Calculated properties

Be2Cl3I in Cm by HSE06+D3 => calculated energy band gap 6.56 eV
CdZnS2 in R3m, uniaxial strain ∥ [0001]: -2.4% by r²SCAN0 => calculated energy band gap 3.49 eV
GaP3 in R-3m by hybrid DFT (HSE06) => calculated energy band gap 0.00 eV
Co3N in P6322, +1.5% uniaxial strain along [0001], other dimensions held by hybrid DFT (HSE06) (remark: doubtful: the cell isn't fully relaxed) => calculated energy band gap 0.00 eV
YScN2 in Pmmn, (001) plane strained biaxially by +1.5% by rSCAN => calculated energy band gap 0.41 eV
BeAl2Te3Se in P1, uniaxial strain ∥ [100]: -3% by HISS => calculated energy band gap 2.63 eV
Y3PtZn2 in P-3m1 by DFT (PBEsol) => calculated energy band gap 0.00 eV
D022 NbPd3 in I4/mmm, -1.5% biaxial strain in the (110) plane by WC => calculated energy band gap 0.00 eV
BaMg2O3 in Immm, -2.25% biaxial strain parallel to (010), zero out-of-plane strain by hybrid DFT (HSE06) => calculated energy band gap 4.71 eV
NaSnCl3 in R3c by DFT (PBEsol) => calculated energy band gap 2.83 eV
CsK2Bi in Fm-3m by DFT-LDA => calculated energy band gap 0.69 eV
LiZr3 in Cmcm by hybrid DFT (HSE06) => calculated energy band gap 0.00 eV
KAsF4 in C2 by DD-RSH-CAM => calculated energy band gap 9.35 eV
ZrNbAs2 in P-6m2 by DFT (PBEsol) => calculated energy band gap 0.00 eV
Mg3CdTeS3 in R3m by r²SCAN50 => calculated energy band gap 4.83 eV
Al2B2PAs3 in Cm by hybrid DFT (HSE06) => calculated energy band gap 1.16 eV
BaAgBr3 in C2/m by HISS => calculated energy band gap 4.60 eV
MgZn3S4 in Amm2 by r²SCAN-L => calculated energy band gap 2.58 eV; vs observed: Zn0.75Mg0.25S (alloy, P63mc): band gap 3.95 eV (film, 300 K, optical transmission)
Ga2AlN2P in Imm2 by DFT (r2SCAN) => calculated energy band gap 0.57 eV
Mg8SeSTe6 in Pm, uniaxial strain ∥ [010]: +1% by hybrid DFT (HSE06) => calculated energy band gap 3.29 eV
CaPdAg in Imma, on the lattice of CaPdCu by DFT (PBEsol) => calculated energy band gap 0.00 eV
K2CsI2Br in Immm by HSE12 => calculated energy band gap 5.04 eV
CaGeO3 in R-3 by DFT (PBEsol) => calculated energy band gap 3.91 eV
KNaCu2Se2 in P-3m1, -3% biaxial strain in the (0001) plane, other dimensions held by hybrid DFT (HSE06) => calculated energy band gap 1.31 eV